Computed values

half-Heusler GePdTi / vdW-DF-C09 / volume per atom: 17.1 Å³/atom; vs experimental value: GePdTi (P-62m): volume 15.52 Å³/atom (293 K, diffraction)
AlAsBGa2N3 (space group Pm) / r2SCAN-L (remark: doubtful: the cell and its end members may not have kept one structure) / ΔE_mix vs. Pm Ga3AlN3As and Pm B3AlN3As: -94.57 meV atom⁻¹
Zn (space group C2/m) / optB88-vdW (remark: doubtful: it includes the strain energy of another functional's geometry) / energy with respect to the hexagonal close-packed structure: 14.30 meV atom⁻¹
Au2PtZn (space group I-4m2) / MACE-MPA-0 (machine-learned potential) / volume per atom: 16.5 Å³/atom
Hf3S2Se2Te2 (space group C2/m) / r2SCAN+D3(BJ)-ATM / average DOS within approximately ±0.4 eV of the Fermi level: 0.126 states/eV per atom
F4MoN2 (space group P-1), uniaxial strain ε = +1.6% along [100] / rVV10 / volume per atom: 16.2 Å³/atom
Ir2Si (space group Fm-3m) / DFT (r2SCAN) / compression modulus: 276 GPa
ordered Hf1.5Zr0.5Rh (space group P4/mmm), using the Hf3TaRh2 cell parameters / DFT (r2SCAN) / ab-plane electron-phonon resistivity at 300 K: 28.87 μΩ-cm / phonon-induced electrical resistivity in the c direction at 300 K: 68.79 μΩ-cm / electron-phonon coupling constant λ: 0.653 / average distance an electron travels between collisions at 300 K: 4.003 nm